Simulation summary

WSi$_3$O$_8$ [C2], uniaxially strained by -1% along [001] by PBE -> calculated smallest direct gap 1.425 eV
PbSi$_5$C$_5$Sn [Pm] by PBEsol -> density of states within about 0.4 eV of the Fermi level 0.182 states/eV per atom
Ru$_5$Si$_3$ [Pbam] by LDA -> lattice constant a 5.184 Å, lattice constant b 9.729 Å, lattice constant c 3.995 Å, density 9.719 g/cm³, mean distance to the nearest neighbour 2.411 Å, shortest distance from Si to its first shell of neighbours 2.359 Å
SnCd2SeTe2 [Cm], on the lattice of SnGe2SeTe2 by PBE -> mean distance to the nearest neighbour 2.940 Å, mean distance from the Cd site to its 6 nearest neighbours 3.028 Å
PbI$_2$, sheet by LDA -> hole mass (harmonic mean over directions) 0.996 m_e, mean in-plane Young's modulus of the sheet 14.26 N/m
YCuNi4 [Cmmm] by PBEsol -> density of states within about 0.2 eV of the Fermi level 0.922 states/eV per atom
ThGa$_2$ [I4$_1$/amd], under biaxial strain of -0.8% in the (001) plane by r2SCAN -> lowest optical phonon at the zone centre (negative if imaginary) 56.55 cm⁻¹
Ga$_4$Al$_2$P$_5$Sb [Cm], under biaxial strain of +1.6% in the (010) plane by PBEsol -> volume 22.0 Å³ per atom
rock-salt CeTe, under biaxial strain of -1.5% in the (001) plane by CHGNet 0.3.0 (machine-learned potential) -> volume 31.4 Å³ per atom; vs experiment: unstrained CeTe (Fm-3m): volume = 31.95 Å³/atom (diffraction)
tetradymite-type Sb$_2$SeTe$_2$, under biaxial strain of +1.6% in the (0001) plane by PET-OMat-S+D3(BJ) (machine-learned potential) -> energy relative to the unstrained cell 0.416 meV/atom, mean in-plane stress, positive in tension 0.198 GPa
CdHgSe2 [P-4m2], at 4 GPa by LDA -> volume 26.0 Å³ per atom
Cs$_2$PtF$_6$ [P-3m1] by PET-MAD-S 1.6+D3(BJ) (machine-learned potential) -> volume 18.3 Å³ per atom
InSbNAs [P3m1] by r2SCAN -> volume 22.6 Å³ per atom
RbOH [Cmcm], under biaxial strain of -1% in the (001) plane by PBE (remark: doubtful) -> hole mass (harmonic mean over directions) 2.044 m_e
Co$_3$ZnF$_8$ [P2/m], uniaxially strained by +3% along [010] by PET-OMat-S (machine-learned potential) -> volume 12.2 Å³ per atom
VRuNiSi [I-4m2], pressure: 16 GPa by PBE -> volume 11.8 Å³ per atom
ZrSnS$_4$, sheet, uniaxial ΔL/L$_0$ = +0.75% along the in-plane direction orthogonal to a shortest lattice vector by PBEsol -> calculated band gap 0.19 eV
51R-SiC [R3m], under biaxial strain of -0.8% in the (0001) plane by PBE -> volume 10.3 Å³ per atom; vs experiment: unstrained SiC (51-layer polytype, R3m): volume = 10.34 Å³/atom (diffraction)
alpha-Ag$_3$VO$_4$, under biaxial strain of -2.25% in the (001) plane by HSE06 -> calculated smallest direct gap 2.493 eV
YSeH [P-6m2], under biaxial strain of +1% in the (0001) plane by PBE -> strain normal to the (0001) plane -0.372 %
ordered Ge$_{0.5}$Si$_{0.5}$O$_2$ [C2] by PBE -> shortest distance from O to its first shell of neighbours 1.622 Å, longest distance from O to its first shell of neighbours 1.769 Å
Pb$_2$FeTaO$_6$ [P4/mmm] by PBEsol (remark: not the ground state) -> magnetic moment 0.41 μB per atom
NaNbS$_2$ [P6$_3$/mmc] by PBE -> lowest optical phonon at the zone centre (negative if imaginary) 51.84 cm⁻¹
ilmenite-type ZnGeO$_3$ [R-3] by PBE -> lattice constant a 5.045 Å, lattice constant c 14.08 Å, density 5.970 g/cm³, mean distance to the nearest neighbour 1.926 Å, shortest distance from O to its first shell of neighbours 1.902 Å, longest distance from O to its first shell of neighbours 2.020 Å; vs experiment: a = 4.957, c = 13.86 Å (ilmenite type, high-pressure phase)